Ta4N5 (I4/m): calculated and measured properties

Lattice constant c. Calculations give 4.259 Å with PBEsol, 4.269 Å with r2SCAN and 4.295 Å with PBE. Experiment gives 4.272 Å and 4.241 Å (tetragonal).

Lattice constant a. Calculations give 6.892 Å with PBE, 6.821 Å with PBEsol and 6.866 Å with r2SCAN. In the lab it is 6.835 Å and 6.84 Å (tetragonal).